Computed values

MACE-MPA-0 (machine-learned potential) gives monoclinic intermetallic Ta12Pt2AgAl [P2/m] a frequency of the lowest Γ-point optical mode (negative values denote imaginary frequencies) of 55.40 cm-1.

SCAN predicts that Hf3ZrO8 [C2/c] (remark: doubtful: it includes the strain energy of another functional's geometry) has an energy per atom referenced to the Amm2 atomic arrangement of -0.559 meV per atom.

PBEsol predicts that rhombohedral chromium vanadium oxide CrVO3 [R3c] (-0.5% (0001) biaxial strain) has an ε_zz (z normal to the (0001) plane) of 0.516 %.

MACE-MPA-0 (machine-learned potential) predicts that CoPd2NiGe4 [Pm] (at 12 GPa) has an atomic volume of 13.9 Å³ per atom.

PBE predicts that monoclinic cobalt zinc fluoride Co3ZnF8 [P2/m] (uniaxial strain ε = +3% along [010]) has a largest on-site spin moment of 2.706 μ_B, a strain energy E_s of 3.687 meV per atom and a longitudinal stress in uniaxial tension (+) or compression (−) of 3.419 GPa.

PBE predicts that cubic rubidium lithium molybdenum fluoride Rb2LiMoF6 [Fm-3m] (with the lattice vectors of Cs2LiMoF6) has a magnetic moment of 0.30 μ_B/atom.

PBEsol gives Sr2InTaO6 [C2/m] an E_f of -2.79 eV per atom.

r2SCAN predicts that tetragonal indium lithium oxide InLiO [P4/mmm] has an E_f of -1.28 eV per atom.

AM05 gives WC-type NbN [P-6m2] an atomic volume of 10.7 Å³ per atom. In experiments on it, the volume is 10.44 Å³/atom (diffraction).

PBEsol predicts that orthorhombic ruthenium palladium cobalt silicide RuPd2Co3Si3 [Amm2] has an E_f of -0.51 eV per atom.

LDA gives tetragonal lead zirconium ruthenium oxide Pb2ZrRuO6 [P4/mmm] an atomic volume of 12.8 Å³ per atom.

PBEsol predicts that tetragonal barium titanium tin oxide Ba2TiSnO6 [P4/mmm] (+2% (110) biaxial strain) (remark: doubtful) has a hole eff. mass (directional harmonic avg.) of 1.142 m_e.

PBEsol predicts that a 2D form of ReTe2 (rhenium ditelluride) has an electron work function of 3.86 eV.

PBE+D3(BJ) gives MgZrO3 [P4mm] a density ρ of 3.800 g cm⁻³, an avg. NN distance r_NN of 2.008 Å, a lattice parameter a of 3.892 Å, a unit cell dimension c of 4.716 Å and a Zr-site bond length averaged over the 5 nearest neighbours of 2.034 Å.

PBE+D3(BJ) predicts that CuAu-ordered GaAs0.5P0.5 [P-4m2] has an atomic volume of 21.7 Å³ per atom.

PBEsol gives orthorhombic tantalum niobium tungsten oxide Ta2NbWO8 [Imm2] (-1.6% (001) biaxial strain) a longest O–X distance (X = first-shell neighbor) of 2.179 Å and an ε_zz (z normal to the (001) plane) of 2.500 %.